Computed values

| Formula | Space group | System | Functional | Remark | Result | expt. |
|---|---|---|---|---|---|---|
| CuSnO2 | - | sheet, -0.75% biaxial strain in its plane | GGA-PBE | - | elastic strain energy 1.790 meV atom⁻¹ | - |
| SnBa3S5 | I4/mcm, tetragonal | +2% biaxial strain in the (001) plane | GGA-PBEsol | - | conduction-band effective mass 0.67 m0 | - |
| Cu4CaLi | Cmmm, orthorhombic | - | AM05 | - | computed electronic band gap 0.00 eV | - |
| Sr2AsNbO6 | P4/mmm, tetragonal | on the lattice of Sr2SbNbO6 | GGA-PBEsol | - | average DOS within approximately ±0.2 eV of the Fermi level 0.061 states/eV per atom | - |
| HfSSe | P3m1 | -0.5% biaxial strain in the (0001) plane | PBE+D3(BJ) | - | average volume per atom 22.7 Å^3/atom | - |
| BN | - | two-dimensional structure, -1.2% uniaxial strain along a shortest lattice vector | HSEsol | - | electron affinity χ 0.92 eV | - |
| Ca2NH | P-3m1, trigonal | +1.5% shear strain between [11-20] and [1-100] | PET-OMAD-S (machine-learned potential) | without LO-TO splitting | maximum zone-center phonon frequency (no LO-TO splitting) 743 cm⁻¹ | - |
| ZrSF2 | P4/mmm, tetragonal | - | r²SCAN | doubtful | mean nearest-neighbour (NN) spacing 2.175 Å; average distance from the Zr site to its 4 nearest neighbors 2.086 Å | - |
| Ta2Zr3MoC6 | P3m1 | - | GGA-PBEsol | - | average volume per atom 11.6 Å^3/atom | - |
| InScY6N8 | C2/m, monoclinic | - | SevenNet-l3i5+D3(BJ) (machine-learned potential) | without LO-TO splitting | maximum zone-center phonon frequency (no LO-TO splitting) 563 cm⁻¹ | - |
| AlCd2AgTe4 | Pm, monoclinic | - | MACE-MPA-0 (machine-learned potential) | - | average volume per atom 34.4 Å^3/atom | - |
| Sb4S3Te3 | R3m, rhombohedral | - | PBE+D3(BJ) | - | mass per unit volume 5.897 g/cm^3; mean nearest-neighbour (NN) spacing 2.873 Å; cell parameter a 4.074 Å; lattice parameter c 56.77 Å; average distance from the Sb site to its 6 nearest neighbors 2.893 Å | - |
| GaInO3 | Cm | - | vdW-DF-cx | - | computed lowest direct bandgap 1.043 eV | GaInO3 (β-Ga2O3 type, C2/m): band gap 3.3 eV (approximate) |
| FeSr2TeO6 | Fm-3m, cubic | - | PET-OMat-S (machine-learned potential) | - | shear modulus (VRH average) 63.66 GPa; aggregate Young's modulus Y (VRH) 162.2 GPa; elastic stiffness constant C11 197.7 GPa; elastic stiffness constant C12 80.19 GPa; elastic stiffness constant C44 67.16 GPa | - |
| NbVCSi | R3m, rhombohedral | -0.5% biaxial strain in the (0001) plane | GGA-PBE | - | average DOS within approximately ±0.2 eV of the Fermi level 0.924 states/eV per atom; mean carrier speed at the Fermi energy 3.404 10⁵ m/s; elastic strain energy 0.605 meV atom⁻¹; avg. in-plane stress (+ = tension) -1.201 GPa | - |
| As2Sb2SeTe5 | Pm, monoclinic | - | TPSS | - | formation energy per atom -0.06 eV per atom | - |
| Ni2Pt4Ge3 | Amm2, orthorhombic | -0.5% uniaxial strain along [001] | PET-OMat-S (machine-learned potential) | - | average volume per atom 14.9 Å^3/atom | - |
| MoHfN2 | P3m1, trigonal | on the lattice of TiMoN2 | DFT-LDA | - | average DOS within approximately ±0.2 eV of the Fermi level 0.366 states/eV per atom; mean carrier speed at the Fermi energy 2.483 10⁵ m/s | - |
| Ga4Se3Te3 | Cm, monoclinic | - | PBE+D3(BJ) | - | total density of states (TDOS) at E_F 0.264 states/eV per atom | - |
| IrNa4O4 | I4/m, tetragonal | - | DFT-LDA | - | max. atomic spin moment m_s 1.578 μ_B | - |
| GeSiO4 | I-4m2 | - | DFT-LDA | - | m_h* (harmonic average over directions) 2.488 m0 | - |
| low cristobalite (SiO2) | - | +1% uniaxial strain along [110] | Vashishta (force field) | - | elastic strain energy 0.221 meV atom⁻¹; uniaxial stress σ (positive in tension) 0.513 GPa | - |
| Fe3CoB4 | Pm, monoclinic | - | GGA-PBE | - | average distance from the Co site to its 7 nearest neighbors 2.118 Å | - |
| AgCo2 | I4/mmm, tetragonal | - | MACE-MPA-0 (machine-learned potential) | - | average volume per atom 13.4 Å^3/atom | - |
| Sn4S5Se3 | P3m1 | - | LDA (VWN) | doubtful: the gap is so narrow that the bands may be crossed or inverted | computed electronic band gap 0.13 eV | SnS1.25Se0.75 (alloy, P-3m1): optical gap 1.71 eV (300 K, piezoreflectance) |
| CrTi2N3 | P-3m1, trigonal | +2.25% shear strain between [1-100] and [0001] | SCAN | - | magnetic moment per atom 0.43 μB per atom | - |
| LuYMg8Rb2Sb8 | C2/m, monoclinic | - | revPBE | - | conduction-band effective mass 0.26 m0 | - |
| GaAlCu2O4 | P-31m, trigonal | - | GGA-PBEsol | doubtful | m_h* (harmonic average over directions) 4.029 m0 | - |
| SnSiGe2 | P3m1, trigonal | -1.2% uniaxial strain along [11-20] | GGA-PBE | - | average volume per atom 25.7 Å^3/atom | - |
| ScLiF4 | R-3m, rhombohedral | - | SevenNet-0 (machine-learned potential) | without LO-TO splitting | maximum zone-center phonon frequency (no LO-TO splitting) 470 cm⁻¹ | - |
| BrF3 | Cmc2_1, orthorhombic | +2% uniaxial strain along [001] | r2SCAN+D3(BJ) | doubtful | cell parameter a 5.164 Å; b-axis lattice constant 7.327 Å; lattice parameter c 6.382 Å; mean nearest-neighbour (NN) spacing 1.836 Å; shortest Br–X distance (X in the first shell) 1.768 Å; average transverse strain -0.894 % | BrF3 (Cmc21): a = 5.315, b = 7.305, c = 6.624 Å (diffraction, on the paper's own axes) |
| W2MnSi | Fm-3m, cubic | - | GGA-PBEsol | not the ground state | average volume per atom 13.6 Å^3/atom | - |